Crystal; Space group; System; Theory; Mean atomic volume [Å³/atom]; expt.
CoFe; P2/c; -; PET-OMat-S (machine-learned potential); 11; CoFe (Pm-3m): volume = 11.66 Å³/atom (diffraction)
La2CaS4; #122; +2% biaxial strain in the (001) plane; PBEsol; 23; -